{"formula": "(11-20) In2Al3As4Sb surface", "sg": "R3m, no. 160", "case": "8.4 Å thick film", "xc": "DFT-LDA", "EA [eV]": 4.16}
{"formula": "BiSbSeTe2", "sg": "R3m, no. 160", "case": "two-dimensional (2D) nanosheet, 3-layer", "xc": "PBE+D3(BJ)", "remark": "doubtful", "EA [eV]": 4.64}
{"formula": "(11-20) CuInSSe surface", "sg": "R3m, no. 160", "case": "8.0 Å thick film", "xc": "DFT (PBE)", "EA [eV]": 4.42}
{"formula": "(11-20) AuInSeTe surface", "sg": "R3m, no. 160", "case": "4.5 Å thick film", "xc": "DFT (PBE)", "EA [eV]": 3.75}
{"formula": "Hf3S3Te2Se", "sg": "P31m, no. 157", "case": "two-dimensional (2D) nanosheet, 2-layer", "xc": "PBE+D3(BJ)", "remark": "doubtful", "EA [eV]": 4.77}
{"formula": "CuAlTe2 (copper aluminum telluride)", "sg": "R-3m, no. 166", "case": "(11-20) slab, 8.0 Å thick film", "xc": "DFT (PBE)", "EA [eV]": 3.35}
{"formula": "beta-InSe", "case": "two-dimensional (2D) nanosheet, 2-layer", "xc": "HSE06@PBE", "EA [eV]": 4.37, "experiment": "InSe (layered, R3m): electron affinity = 4.45 eV (few layers)"}
{"formula": "(10-10) In3Al3SbP2As3 surface", "sg": "P31m, no. 157", "case": "6.2 Å thick film", "xc": "DFT (PBE)", "EA [eV]": 4.28}
{"formula": "LiCaN (lithium calcium nitride)", "sg": "Pnma, no. 62", "case": "(010) slab, 3.6 Å thick film", "xc": "r2SCAN meta-GGA", "EA [eV]": 2.01}
{"formula": "(001) rocksalt AgCl surface", "case": "10.9 Å thick film", "xc": "PBE0@PBE", "EA [eV]": 3.78, "experiment": "AgCl (Fm-3m): electron affinity = 3 eV"}
{"formula": "(100) SnGeO4 surface", "sg": "Cmmm, no. 65", "case": "12.9 Å thick film", "xc": "HSE06@PBE", "EA [eV]": 7.00}
{"formula": "HfZrO4", "sg": "C2/m", "case": "(100) surface, 11.8 Å film", "xc": "DFT (PBEsol)", "remark": "doubtful: the cell's symmetry or starting geometry may have kept it from a lower structure", "EA [eV]": 3.28}
{"formula": "SnHfS3 (tin hafnium sulfide)", "sg": "Pnma, no. 62", "case": "(010) slab, 7.4 Å thick film", "xc": "DFT (PBEsol)", "EA [eV]": 4.44}
{"formula": "(010) In3PAs2 surface", "sg": "Imm2, no. 44", "case": "12.7 Å thick film", "xc": "WC", "EA [eV]": 3.97}
{"formula": "(001) NaCl-type NaH surface", "case": "16.8 Å thick film", "xc": "rSCAN", "EA [eV]": 0.80}
{"formula": "CaF2", "sg": "Pnma", "case": "(010) surface, 3.6 Å film", "xc": "DFT (PBEsol)", "EA [eV]": 1.60}